Computed values

According to PBE0, Bi3FeMo2O12 (C2/c) (remark: in its own antiferromagnetic order) has a net magnetic moment of 0.00 μB/atom. According to rev-vdW-DF2, khatyrkite (copper dialuminide) has a lattice constant a of 6.065 Å and a lattice constant c of 4.824 Å. As measured, it has a = 6.054, c = 4.894 Å (θ, tetragonal). At the SCAN level, Na6Si3OS8 (P21/c) shows a volume of 21.5 Å³/atom. According to HSE06, CrCl3 (chromic chloride) (C2/m) has a spin moment of Cr of 2.77 μB. Experimentally, CrCl3 (R-3) has an ordered moment of 2.86 μB (single crystal, for Cr, 5.5 K, single-crystal neutron diffraction). According to vdW-DF3-opt2, LiV3O8 (lithium trivanadate) (P21/m) has a lattice constant a of 6.643 Å, a lattice constant b of 3.555 Å, a lattice constant c of 11.736 Å and a cell angle β of 104.40 degrees. At the RPBE level, xenotime holmium(III) phosphate shows an elastic constant C33 of 338 GPa, an elastic constant C44 of 66.4 GPa and an elastic constant C66 of 19.6 GPa. At the revPBE level, BaMn2As2 (I4/mmm) shows a lattice constant a of 4.153 Å and a lattice constant c of 13.485 Å. When it is measured, a = 4.169, c = 13.473 Å (tetragonal ThCr2Si2-type, single crystal, 293 K, single-crystal x-ray diffraction). At the PBE0 level, EuGa2Se4 (Fddd) shows a volume of 26.9 Å³/atom. In the lab, it shows a volume of 26.18 Å³/atom (diffraction). At the G0W0@r2SCAN level, Zn2P2S6 (zinc hexathiohypodiphosphate) (C2/m) (r2SCAN+rVV10 optimized structure) shows a calculated least direct gap of 3.93 eV. According to HSE06, CsIO3 (caesium iodate) (R3m) has a volume of 21.2 Å³/atom. In the lab, it shows a volume of 20.37 Å³/atom (296 K, diffraction). At the MS2 level, Ti2AlC MAX phase (P63/mmc) shows an elastic constant C33 of 296 GPa, an elastic constant C44 of 122 GPa and an elastic constant C66 of 132 GPa. According to vdW-DF-cx, Re2Al (I4/mmm) has a formation energy of -0.24 eV/atom. According to PBE0, rock-salt LaTe (Fm-3m) has a bulk modulus of 61 GPa. In the lab, it shows a bulk modulus of 60.6 GPa. According to r2SCAN, MgTe2O5 (Pbcn) has an electronic permittivity of 4.15. At the B3LYP level, BaZnOS (barium zinc oxysulfide) (Cmcm) shows a volume of 20.5 Å³/atom. In experiments on BaZnOS (Cmcm), the volume is 19.47 Å³/atom (240 K, diffraction). At the r2SCANh level, LiLuF4 (lutetium lithium fluoride) (I41/a) shows an elastic constant C33 of 186 GPa, an elastic constant C44 of 43.8 GPa and an elastic constant C66 of 22.8 GPa.